Benchmark for PtO (P42/mmc)

Lattice constant a
- calculated, r2SCAN: 3.128 Å
- calculated, PBEsol: 3.101 Å
- measured: 3.046 Å (tetragonal)

Density
- calculated, r²SCAN+rVV10: 13.76 g/cm³
- calculated, PBE: 13.23 g/cm³
- calculated, PBEsol: 13.83 g/cm³
- calculated, r2SCAN: 13.6 g/cm³
- calculated, HSE06: 13.76 g/cm³
- calculated, rev-vdW-DF2: 13.46 g/cm³
- measured: 14.1 g/cm³ (tetragonal, 298 K)

Volume
- calculated, rev-vdW-DF2: 13.02 Å³/atom
- calculated, PBE: 13.24 Å³/atom
- calculated, LDA: 12.31 Å³/atom
- calculated, HSE06: 12.73 Å³/atom
- calculated, PET-MAD-S 1.6+D3(BJ) (machine-learned potential): 12.62 Å³/atom
- calculated, PET-OMAD-S (machine-learned potential): 12.66 Å³/atom
- calculated, PBEsol: 12.68 Å³/atom
- calculated, r2SCAN: 12.88 Å³/atom
- calculated, SCAN: 12.75 Å³/atom
- calculated, PET-OMat-S (machine-learned potential): 13.15 Å³/atom
- calculated, AM05: 12.71 Å³/atom
- calculated, vdW-DF3-opt1: 12.84 Å³/atom
- calculated, r²SCAN+rVV10: 12.74 Å³/atom
- measured: 12.34 Å³/atom (diffraction)

Lattice constant c
- calculated, PBEsol: 5.266 Å
- calculated, r2SCAN: 5.299 Å
- measured: 5.348 Å (tetragonal, PtS type)
- measured: 5.34 Å (tetragonal)
- measured: 5.351 Å (tetragonal)

Highest zone-center phonon (calculated without LO-TO splitting)
- calculated, AM05: 636.2 cm⁻¹
- calculated, PET-OMAD-S (machine-learned potential): 632.2 cm⁻¹
- calculated, PET-MAD-S 1.6+D3(BJ) (machine-learned potential): 691.3 cm⁻¹
- calculated, PBEsol: 634.1 cm⁻¹
- calculated, r2SCAN: 640.9 cm⁻¹
- measured: 657 cm⁻¹ (B1g, highest of Raman-active modes only, Raman scattering)

Formation energy
- calculated, r2SCAN: -0.397 eV/atom
- calculated, HSE06: -0.362 eV/atom
- calculated, SCAN: -0.429 eV/atom
- calculated, RPA@r²SCAN: -0.338 eV/atom
- calculated, PBEsol: -0.282 eV/atom
- calculated, rev-vdW-DF2: -0.343 eV/atom
- calculated, r²SCAN+rVV10: -0.412 eV/atom
- calculated, LDA: -0.499 eV/atom
- calculated, PBE: -0.242 eV/atom
- measured: -71.2 kJ/mol, or -0.369 eV/atom (formation enthalpy, 298 K)
- measured: -71.6 kJ/mol, or -0.371 eV/atom (formation enthalpy, 298 K)